First-principles data

With DFT (r2SCAN), we obtain for Hf₂GeSiO₈ [#82] a calculated maximum gap around the Fermi energy of 4.994 eV and a calculated energy gap between occupied and unoccupied states of 4.994 eV.
With PBE+D3(BJ), we obtain for Ga₅InTe₆ [#8] a calculated maximum gap around the Fermi energy of 0.716 eV and a calculated energy gap between occupied and unoccupied states of 0.716 eV.
Calculations on CsLaS2 [R-3m] (under +2% of biaxial strain in the (0001) plane (on the ordered crystal's own axes)) with B3LYP yield a calculated maximum gap around the Fermi energy of 3.991 eV and a calculated energy gap between occupied and unoccupied states of 3.991 eV.
Calculations on a Ga dopant on a Ge site (site 1 of 2) in a sheet of GeAsSe (12.5% Ga-doped) with DFT-PBEsol yield a calculated maximum gap around the Fermi energy of 1.809 eV and a calculated energy gap between occupied and unoccupied states of 0.000 eV.
As measured, undoped GaN (wurtzite, P63mc) has a band gap of 3.4 eV (optical). Calculations on a neutral N interstitial in wurtzite GaN [P63mc] (36-atom cell) with DFT-PBEsol yield a calculated maximum gap around the Fermi energy of 0.432 eV and a calculated energy gap between occupied and unoccupied states of 0.000 eV.
Experiment gives Al2GaN3 (alloy, P63mc) a band gap of 4.87 eV (film, optical transmittance and reflectance). With r2SCANh, we obtain for Al₂GaN₃ [#156] a calculated maximum gap around the Fermi energy of 4.005 eV and a calculated energy gap between occupied and unoccupied states of 4.005 eV.
With mBJ, we obtain for AlScN₂ [#156] a calculated maximum gap around the Fermi energy of 4.098 eV and a calculated energy gap between occupied and unoccupied states of 4.098 eV.
With B3LYP, we obtain for Sn₂S₃Se [#10] a calculated maximum gap around the Fermi energy of 1.941 eV and a calculated energy gap between occupied and unoccupied states of 1.941 eV.
In experiments on Al0.75Ga0.25N (alloy, wurtzite, P63mc), the band gap is 5.25 eV (film, 300 K, deep-UV photoluminescence). Calculations on Al₃GaN₄ [#21] (-2.4% biaxial strain in the (110) plane ({100} of the parent cubic lattice)) with HSEsol yield a calculated maximum gap around the Fermi energy of 4.261 eV and a calculated energy gap between occupied and unoccupied states of 4.261 eV.
With DFT-PBEsol, we obtain for a neutral H interstitial defect in Li₄NI [#166] (24-atom supercell) (remark: doubtful: the moment doesn't fit the electron count, so bands are partly filled on this k-mesh) a calculated maximum gap around the Fermi energy of 1.440 eV and a calculated energy gap between occupied and unoccupied states of 0.000 eV.
With DFT-PBE, we obtain for a neutral I vacancy (4-fold site) in CsCu2I3 [Cmcm] (24-atom cell) a calculated maximum gap around the Fermi energy of 1.648 eV and a calculated energy gap between occupied and unoccupied states of 0.000 eV.
Calculations on a neutral Ga-on-Al antisite defect (site 2 of 4) in AlGaN₂ [#6] (32-atom supercell) with PBE+D3(BJ) (remark: doubtful) yield a calculated maximum gap around the Fermi energy of 2.968 eV.
As measured, Mo2Se3Te (alloy, P63/mmc) has an optical gap of 1.42 eV (1 layer, photoluminescence peak). Calculations on Mo₂Se₃Te [#25] with r2SCAN+rVV10 yield a calculated maximum gap around the Fermi energy of 0.777 eV and a calculated energy gap between occupied and unoccupied states of 0.777 eV.
Calculations on a neutral Sc-on-Cd antisite in CdSc2O4 [Fd-3m] (28-atom cell) with PBE0 yield a calculated maximum gap around the Fermi energy of 4.618 eV and a calculated energy gap between occupied and unoccupied states of 0.000 eV.
Calculations on a neutral N monovacancy (site 3 of 4) in In₆ZnGeN₈ [#156] (32-atom supercell) with DFT-PBE yield a calculated maximum gap around the Fermi energy of 0.424 eV and a calculated energy gap between occupied and unoccupied states of 0.000 eV.
As measured, undoped LiO (P63/mmc) has an optical gap of 3.0 eV (powder, 295 K, UV/Vis diffuse reflectance). Calculations on a N dopant on an O site in Föppl-structure LiO (sublattice concentration 1/16) with DFT-PBEsol yield a calculated maximum gap around the Fermi energy of 0.659 eV and a calculated energy gap between occupied and unoccupied states of 0.000 eV.